Calculated properties

We ran HSE06@PBE on ordered Sn0.75Ge0.25O in Cm (remark: doubtful: the cell's symmetry or starting geometry may have kept it from a lower structure) and found that its computed bandgap energy is 2.18 eV.

When WMoSe4 in P-6m2 (+3.6% biaxial strain in the (0001) plane, other dimensions held) is calculated with PBE+D3(BJ), the mean distance to the closest neighbouring atom is 2.558 Å, the shortest W–X distance (X in the first shell) is 2.561 Å and the distance from W to its farthest first-shell neighbor is 2.561 Å.

When GeSi2C2 in R3m is calculated with LAK, the electronic DOS in a window of about ±0.2 eV centered on the Fermi energy is 0.119 states/eV per atom.

When Na2La2Si3O10 in I4/mmm (-0.8% biaxial strain in the (001) plane) is calculated with DFT-r2SCAN, the cell parameter a is 3.499 Å, the c lattice constant is 29.57 Å, the ρ is 5.210 g/cc, the mean distance to the closest neighbouring atom is 1.887 Å, the shortest Na–X distance (X in the first shell) is 2.288 Å and the distance from Na to its farthest first-shell neighbor is 2.489 Å.

Experimentally, unstrained SiO2 (P3121) has a volume of 12.58 Å³/atom (diffraction). We ran Vashishta (force field) on silica in Pna2_1 (+1.2% uniaxial strain along [010]) and found that its mean atomic volume is 14.2 Å3/atom.

In the lab, Al2SiO5 (Pnma) shows a band gap of 9.1 eV (single crystal, XPS valence edge plus core-level electron energy loss onset). We ran DFT (LDA) on sillimanite (Al2SiO5) in Pnma and found that its computed bandgap energy is 4.80 eV.

When TaGe in F-43m is calculated with SevenNet-l3i5 (machine-learned potential) (remark: doubtful: the cell is unstable against strain in DFT), the elastic constant C11 is 89.62 GPa, the elastic constant C12 is 108.5 GPa and the elastic constant C44 is -22.38 GPa.

When Tl2InI3 in Cmmm (at 4.5 GPa) is calculated with PW91, the computed bandgap energy is 0.15 eV.

We ran HSE06@PBE on rutile-type calcium bromide (at 3 GPa) and found that its computed bandgap energy is 5.91 eV.

When defect chalcopyrite zinc indium selenide (-1% biaxial strain in the (001) plane) is calculated with PET-OMAD-S (machine-learned potential) (remark: without LO-TO splitting), the highest phonon wavenumber at q = 0 (without LO–TO splitting) is 217 1/cm.

We ran TPSS on Co2NiSi3 in P-3m1 (on the lattice of Co2NiAl3) and found that its electronic DOS in a window of about ±0.2 eV centered on the Fermi energy is 0.537 states/eV per atom.

When In7BP6As2 in Pm is calculated with MACE-MPA-0+D3(BJ) (machine-learned potential), the lowest optical phonon frequency at Γ (imaginary shown as negative) is 37.43 1/cm.

We ran HSE06@PBE on Pb2OFCl in Cmme and found that its computed bandgap energy is 3.59 eV.

As measured, unstrained PbSb2O6 (P-31m) has a = 5.301, c = 5.379 Å (diffraction). When lead metaantimonate in P-31m (+2.4% biaxial strain in the (10-10) plane) is calculated with DFT-r2SCAN, the c lattice constant is 5.539 Å, the ρ is 6.649 g/cc, the mean distance to the closest neighbouring atom is 2.065 Å, the shortest Pb–X distance (X in the first shell) is 2.600 Å, the distance from Pb to its farthest first-shell neighbor is 2.653 Å and the out-of-plane strain normal to (10-10) is -1.702 %.

When MgLi in Pm-3m (on the lattice of MgAg) is calculated with DFT-PBEsol, the electronic DOS in a window of about ±0.2 eV centered on the Fermi energy is 0.393 states/eV per atom and the average band velocity magnitude at EF is 9.272 10⁵ m/s.

When V2SSe2 in P-3m1 (at 1 GPa) is calculated with PBE+D3(BJ), the largest local spin magnetic moment μ_spin is 1.845 μ_B.